Calculated properties

With LAK, we obtain for CdZnSn4O10 (Amm2) (+2% biaxial strain in the (010) plane) a theoretical Eg of 1.5 eV. Calculations on PtNiCu4Ga4 (#99) with PW91 (remark: doubtful: the k-mesh, or the interpolation on it, may be too coarse) yield a density of states N(E) averaged over approximately EF ± 0.2 eV of 0.446 states/eV per atom. Calculations on RuRhCo2 (#156) (-1.5% isotropic strain within the (0001) plane) with rSCAN yield a density of states N(E) averaged over approximately EF ± 0.2 eV of 0.958 states/eV per atom, an avg. Fermi velocity vF of 3.792 10⁵ m/s, a spin polarisation near the Fermi level of -19.61 % and a largest single-site spin moment (m_max) of 1.908 μB. With DFT-PBEsol, we obtain for InAlAsBi (#25) (strained +1.2% in shear between [010] and [001]) a strain energy per atom of 0.373 meV atom⁻¹ and a shear stress τ of 0.336 GPa. With MACE-MPA-0 (machine-learned potential), we obtain for SnZrO3 (#221) a B0 of 159 GPa. With DFT-PBEsol, we obtain for ZrNbCN (#123) (-0.5% isotropic strain within the (001) plane) an atomic volume of 11 Å³ per atom. With DFT-r2SCAN, we obtain for Pt5Pd3Si8 (#6) (external pressure of 4.5 GPa) a density of states N(E) averaged over approximately EF ± 0.4 eV of 0.229 states/eV per atom. With DFT-PBEsol, we obtain for Pb2HfTiO6 (#38) a directionally averaged hole effective mass (harmonic mean) of 0.510 m_e. Calculations on rock-salt LaN (Fm-3m) with DFT-PBE yield an atomic volume of 19 Å³ per atom. When it is measured, the volume is 18.50 Å³/atom (diffraction). Calculations on InGaS2 (#187) with optB88-vdW yield a formation enthalpy of -0.8 eV atom⁻¹. Calculations on AuInSSe (#160) with DFT-PBE yield an atomic volume of 21 Å³ per atom. Calculations on MnFe2Co4Ni5 (#47) (external pressure of 8 GPa) with AM05 yield a theoretical Eg of 0.0 eV. Calculations on CdHgMg2Se4 (#25) (strained +3% in shear between [010] and [100]) with DFT-PBE yield a strain energy per atom of 0.728 meV atom⁻¹ and a shear stress τ of 0.273 GPa. Calculations on WZ indium(III) phosphide with PBE+D3 yield a directionally averaged hole effective mass (harmonic mean) of 0.147 m_e. Experimentally, InP (P63mc) has a hole mass of 0.25 m_e (nanostructure, in the basal plane, magneto-photoluminescence up to 29 T). Calculations on Ge3Si (#156) (+1.5% isotropic strain within the (0001) plane) with DFT-PBEsol (remark: without LO-TO splitting) yield an ω_max(Γ) of 386 cm-1. Calculations on a 2D sheet of gallium(II) telluride (in the GaSe lattice) with HSEsol yield a theoretical Eg of 1.4 eV. With DFT-r2SCAN, we obtain for Sn4SiGe5 (#44) (+1.5% [010] uniaxial strain) a density of states N(E) averaged over approximately EF ± 0.2 eV of 0.058 states/eV per atom, a strain energy per atom of 1.752 meV atom⁻¹ and a uniaxial tensile stress (negative in compression) of 1.335 GPa. With DFT-PBE, we obtain for TmYAg2 (#225) (+1.5% isotropic strain within the (111) plane) an atomic volume of 25 Å³ per atom. Calculations on RhCo2 (C2/m) (-1% uniaxial strain along [010]) with DFT (LDA) yield a magnetic moment per atom of 1.0 μ_B/atom. Calculations on Mo3ReS8 (P-6m2) with DFT-PBE yield a magnetic moment per atom of 0.0 μ_B/atom. Calculations on LiSc (#99) with r2SCAN+D3(BJ) yield a density of states N(E) averaged over approximately EF ± 0.2 eV of 1.113 states/eV per atom and an E − E(P4/nmm order, 17% unlike pairs) of 48.90 meV atom⁻¹. Calculations on tin(II) telluride (#166) (in the GeTe lattice) with DFT (LDA) (remark: doubtful) yield a density of states N(E) averaged over approximately EF ± 0.2 eV of 0.123 states/eV per atom. Calculations on vacancy-ordered double perovskite cesium hexachlorotitanate (external pressure of 6 GPa) with GW (G0W0@PBEsol) yield a theoretical minimum direct band gap of 4.398 eV. With DFT-PBEsol, we obtain for In4AlP2Sb3 (R3m) (+2.25% biaxial strain in the (0001) plane, other dimensions held) a mean NN distance of 2.678 Å, a minimum first-shell distance around In of 2.554 Å and a longest In–X distance (X = first-shell neighbor) of 2.829 Å.